Within DFT-PBEsol, tetragonal Ba₂AlNbO₆ [P4/mmm] is found to have a density of 6.380 g/cm³, an average nearest-neighbor distance of 2.130 angstrom, a length of lattice vector a of 4.001 angstrom, a unit-cell parameter c of 7.975 angstrom and an average nearest-neighbor distance at the 12-coordinate Ba site of 2.831 angstrom. 15R-ZnS [R3m] was studied in DFT (r2SCAN), where its density equals 4.138 g/cm³, its average nearest-neighbor distance equals 2.332 angstrom, its length of lattice vector a equals 3.808 angstrom, its unit-cell parameter c equals 46.71 angstrom and its minimum distance from Zn to any other atom equals 2.332 angstrom. Measurements on it find a = 3.82, c = 46.8 Å (15R, hexagonal axes). Measurements on ZnS (phase not stated) find a density of 3980 kg/m³ (298 K). Within DFT-PBEsol, cubic CaZrO₃ is found to have a density of 4.325 g/cm³, an average nearest-neighbor distance of 2.219 angstrom, a length of lattice vector a of 4.098 angstrom and an average nearest-neighbor distance at the 12-coordinate Ca site of 2.898 angstrom. Measurements on CaZrO3 (Pm-3m) find a = 4.02 Å (diffraction). Measurements on CaZrO3 (perovskite type, Pnma) find a density of 4.621 g/cm³ (X-ray cell volume). Within DFT-PBEsol, rock-salt SnS [Fm-3m] is found to have a density of 5.300 g/cm³, an average nearest-neighbor distance of 2.869 angstrom, a length of lattice vector a of 5.738 angstrom and an average nearest-neighbor distance at the 6-coordinate Sn site of 2.869 angstrom. Experimentally, it has a = 5.8 Å (diffraction). Experimentally, SnS (herzenbergite, Pnma) has a density of 5.22 g/cm³. Within PBE+D3(BJ), HgZnBiI [P3m1] is found to have a density of 7.051 g/cm³, an average nearest-neighbor distance of 2.782 angstrom, a length of lattice vector a of 4.626 angstrom, a unit-cell parameter c of 7.648 angstrom and an average nearest-neighbor distance at the 4-coordinate Bi site of 2.707 angstrom. Within PBE+D3(BJ), orthorhombic CdGeO₂I₂ [Pmm2] is found to have a density of 5.934 g/cm³, an average nearest-neighbor distance of 2.299 angstrom, a length of lattice vector a of 3.649 angstrom, a lattice parameter b of 3.772 angstrom, a unit-cell parameter c of 9.570 angstrom and an average nearest-neighbor distance at the 2-coordinate I site of 2.816 angstrom. Within DFT-PBEsol, tetragonal Ca₂FeNbO₆ [P4/mmm] is found to have a density of 4.660 g/cm³, an average nearest-neighbor distance of 2.042 angstrom, a length of lattice vector a of 3.881 angstrom, a unit-cell parameter c of 7.685 angstrom and an average nearest-neighbor distance at the 12-coordinate Ca site of 2.747 angstrom. tetragonal In₂GaAlP₄ [P-42m] was studied in DFT-PBE, where its density equals 3.980 g/cm³, its average nearest-neighbor distance equals 2.443 angstrom, its length of lattice vector a equals 5.715 angstrom, its unit-cell parameter c equals 5.751 angstrom and its average nearest-neighbor distance at the 4-coordinate P site equals 2.482 angstrom. Within rev-vdW-DF2, rhombohedral SnHgS₂ [R3m] is found to have a density of 6.065 g/cm³, an average nearest-neighbor distance of 2.607 angstrom, a length of lattice vector a of 4.011 angstrom, a unit-cell parameter c of 22.61 angstrom and an average nearest-neighbor distance at the 3-coordinate Sn site of 2.740 angstrom. Within DFT-PBE, cubic RuCoNi₂ [F-43m] is found to have a density of 9.598 g/cm³, an average nearest-neighbor distance of 2.498 angstrom, a length of lattice vector a of 5.769 angstrom and an average nearest-neighbor distance at the 8-coordinate Ru site of 2.498 angstrom. Within DFT-PBE, cubic BaTiO₃ is found to have a density of 5.902 g/cm³, an average nearest-neighbor distance of 2.184 angstrom, a length of lattice vector a of 4.033 angstrom and a minimum distance from Ti to any other atom of 2.017 angstrom. Experimentally, BaTiO3 (Pm-3m) has a density of 6.017 g/cm³ (cubic, above 393 K) and a = 3.98 Å (E2_1 (perovskite type)). monoclinic Pt₂Ni₂GeSi₃ [Pm] was studied in DFT-PBEsol, where its density equals 10.06 g/cm³, its average nearest-neighbor distance equals 2.332 angstrom, its length of lattice vector a equals 5.351 angstrom, its lattice parameter b equals 3.504 angstrom, its unit-cell parameter c equals 5.849 angstrom and its ∠(a, c) of the conventional cell equals 90.28 degrees. Within DFT-PBEsol, orthorhombic In₂Al₃P₂As₃ [Imm2] is found to have a density of 4.166 g/cm³, an average nearest-neighbor distance of 2.458 angstrom, a length of lattice vector a of 4.068 angstrom, a lattice parameter b of 4.068 angstrom, a unit-cell parameter c of 28.77 angstrom and an average nearest-neighbor distance at the 4-coordinate In site of 2.570 angstrom. Within DFT-PBE, tetragonal VGeSi [I4mm] is found to have a density of 6.038 g/cm³, an average nearest-neighbor distance of 2.608 angstrom, a length of lattice vector a of 3.217 angstrom, a unit-cell parameter c of 8.060 angstrom and an average nearest-neighbor distance at the 10-coordinate V site of 2.644 angstrom. orthorhombic Au₃In [Cmmm] was studied in DFT-PBEsol, where its density equals 15.87 g/cm³, its average nearest-neighbor distance equals 2.820 angstrom, its length of lattice vector a equals 2.973 angstrom, its lattice parameter b equals 5.130 angstrom, its unit-cell parameter c equals 9.684 angstrom and its minimum distance from Au to any other atom equals 2.798 angstrom. hexagonal CsLiO [P6₃/mmc] was studied in DFT (LDA), where its density equals 5.354 g/cm³, its average nearest-neighbor distance equals 2.361 angstrom, its length of lattice vector a equals 3.496 angstrom, its unit-cell parameter c equals 9.134 angstrom and its average nearest-neighbor distance at the 12-coordinate Cs site equals 3.048 angstrom.